Computed values

According to PET-OMAD-S (machine-learned potential), ordered InBr0.5I0.5 in Cm has a volume of 32.6 Å^3/atom.
According to SevenNet-l3i5 (machine-learned potential), Ni3PtGeSi3 in Pm (+3% uniaxial strain along [001]) has a volume of 13.4 Å^3/atom.
At the MACE-MPA-0 (machine-learned potential) level, Ti2MoCN2 in P-3m1 (+2.4% uniaxial strain along [1-100]) shows a volume of 10.1 Å^3/atom.
At the DFT (PBEsol) level, BaInAlO4 in R3m shows a volume of 14.1 Å^3/atom.
According to PET-OMat-S (machine-learned potential), ordered Mg0.5Cd0.5SnP2 in I-4 (+3% biaxial strain in the (001) plane) has a volume of 26.5 Å^3/atom.
Experimentally, unstrained WSe2 (P63/mmc) has a volume of 20.26 Å³/atom (diffraction). According to GFN1-xTB (tight binding), 2H-WSe2 in P63/mmc (+2.4% biaxial strain in the (0001) plane) has a volume of 19.6 Å^3/atom.
According to DFT (PBE), FeCoB2 in P21/m has a volume of 7.9 Å^3/atom.
Experimentally, unstrained In8IrLa2 (P4/mmm) has a volume of 24.79 Å³/atom (293 K, diffraction). At the optB88-vdW level, In8IrLa2 in P4/mmm (+3.6% biaxial strain in the (001) plane) shows a volume of 27.1 Å^3/atom.
Measurements on AgZr2 (I4/mmm) find a volume of 21.08 Å³/atom (diffraction). At the PET-OMAD-S (machine-learned potential) level, AgZr2 in Fmmm shows a volume of 20.5 Å^3/atom.
In the lab, Cs (Im-3m) shows a volume of 110.45 Å³/atom (5 K, diffraction). At the PBE+D4 level, Cs in P63/mmc shows a volume of 118.6 Å^3/atom.
According to DFT (PBE), FeLiC2O6 in R32 (-1.5% uniaxial strain along [0001]) has a volume of 9.9 Å^3/atom.
According to DFT (r2SCAN), ordered AlP0.5As0.5 in P-4m2 has a volume of 21.7 Å^3/atom.